First-principles data

Compound, Space group, System, Theory, Remark, Result, observed
RuCo2NiSi8, Cmmm, +2% biaxial strain in the (001) plane, LDA (VWN), -, electronic density of states near the Fermi level (within about 0.4 eV) 0.355 states/eV per atom, -
BiInSb2Te6, -, "sheet, +2.4% biaxial strain in its plane", PBE+D3, -, computed bandgap 0.52 eV, -
gallium nitride (GaN), -, two-dimensional (2D) nanosheet, revPBE+D3(BJ), -, orientationally averaged effective hole mass (harmonic average) 1.244 m_e, -
MoRu, "R3̄m, rhombohedral", -, PET-OMat-S (machine-learned potential), -, energy difference ΔE with respect to the P3̄m1 phase -2.50 meV atom⁻¹, -
YGaN₂, "Cm, monoclinic", -, MACE-MPA-0 (machine-learned potential), -, bulk modulus B 104 GPa, -
SnGeSeTe, Pmm2, +0.75% biaxial strain in the (001) plane, PBEsol, without LO-TO splitting, highest-frequency Γ mode without LO–TO splitting 156 cm^-1, -
V₃CrO₈, "C2/m, monoclinic", -, PET-OMat-S (machine-learned potential), -, lowest zone-center optical phonon frequency (negative if imaginary) 120.3 cm^-1, -
copper(II) fluoride (CuF₂), -, "two-dimensional (2D) nanosheet, biaxially strained in plane by -1.2%", r2SCAN, -, electron affinity 6.43 eV, -
M'-YTaO4, P2/c, at 2.5 GPa, PBE, -, maximum distance from Y to its first-shell neighbors 2.534 Å; volume change -1.878 %, -
Pd3Nb2S8, Pbam, -, PBE, -, lowest zone-center optical phonon frequency (negative if imaginary) 23.12 cm^-1, -
ScPb₂NbO₆, "Pmm2, orthorhombic", under uniaxial strain of +0.8% in the [010] direction, PBEsol, -, total energy per atom referenced to zero strain 0.429 meV atom⁻¹; uniaxial normal stress (compression negative) 1.362 GPa, -
Nb₃AlC₂, "P6₃/mmc, hexagonal", -, PBEsol, -, heat of formation -0.65 eV atom⁻¹, -
fluorite-type germanium dioxide, -, -, WC, -, energy difference ΔE with respect to the P3221 phase 433.0 meV atom⁻¹, -
zirconium ditelluride (ZrTe₂), -, two-dimensional (2D) nanosheet, LDA, without LO-TO splitting, highest-frequency Γ mode without LO–TO splitting 219 cm^-1, -
zinc sulfide (ZnS), "P3m1, trigonal", -, revPBE, -, computed bandgap 2.16 eV, "ZnS (β, F-43m): band gap = 3.66 eV"
Sr₃Fe₂WO₉, "P6₃/mmc, hexagonal", -, PBE+U, -, heat of formation -2.56 eV atom⁻¹, -
PtNi3Ge4, Cmmm, at 6 GPa, PBEsol, -, cell volume per atom 12.9 A^3/atom, -
PdNiGeSi, "Pmm2, orthorhombic", under 4.5 GPa pressure, optB86b-vdW, -, computed bandgap 0.00 eV, -
ZrMoC₂, "P4/mmm, tetragonal", -, PET-MAD-S 1.6 (machine-learned potential), -, heat of formation -0.42 eV atom⁻¹, -
lanthanum scandate (LaScO₃), "P3m1, trigonal", -, r2SCAN, -, electron band mass 1.01 m_e, -
Pb₂HfSnO₆, "Pmm2, orthorhombic", cell parameters taken from Pb₂TiSnO₆, PBEsol, -, orientationally averaged effective hole mass (harmonic average) 0.543 m_e, -
HfVNb₂N₄, "P2/m, monoclinic", under biaxial strain of -1.6% in the (100) plane, PET-OMAD-S (machine-learned potential), -, total energy per atom referenced to zero strain 6.613 meV atom⁻¹; half-trace of the in-plane stress tensor (compression negative) -6.122 GPa, -
CdAl2Se2Te2, C2, -3% biaxial strain in the (001) plane, SevenNet-0 (machine-learned potential), -, total energy per atom referenced to zero strain 9.950 meV atom⁻¹; half-trace of the in-plane stress tensor (compression negative) -1.764 GPa, -
ordered MoS₁.₅Se₀.₅, "P2₁/m, monoclinic", under uniaxial strain of +0.5% in the [010] direction, PBE+D3(BJ), -, cell parameter a 5.496 Å; unit cell dimension b 3.195 Å; unit-cell parameter c 12.28 Å; volumetric mass density 5.655 g/cc; average nearest-neighbor distance 2.419 Å; shortest Se–neighbor distance in the first coordination shell 2.519 Å, -
Zr₂CSn MAX phase, -, under biaxial strain of -1.5% in the (0001) plane, r2SCAN, -, lattice strain Δd/d0 of the (0001) planes 1.192 %, -
BiSe3, P4/mmm, -, PBE, -, heat of formation 0.17 eV atom⁻¹, -
SbAlO₃, "P4mm, tetragonal", -, r2SCAN, doubtful: it includes the strain energy of another functional's geometry, heat of formation -2.25 eV atom⁻¹, -
tin (Sn), "Fm3̄m, cubic", -, PBE, doubtful, avg. Fermi velocity vF 14.21 10⁵ m/s, -
BaPbSn₂O₆, "P4₂/mcm, tetragonal", -, PBE, -, computed bandgap 1.19 eV, -
zinc germanium arsenide (ZnGeAs₂), "P4̄m2, tetragonal", -, PBE, -, heat of formation -0.14 eV atom⁻¹, ZnGeAs2 (I-42d): formation enthalpy = -73.2 kJ/mol
SnSi₁₁, "Pmm2, orthorhombic", -, TASK, -, computed Eg^dir 0.780 eV, -
AlB2-type yttrium diboride, "P6/mmm, hexagonal", -, PBE, -, cell volume per atom 12.1 A^3/atom, volume = 11.98 Å³/atom (diffraction)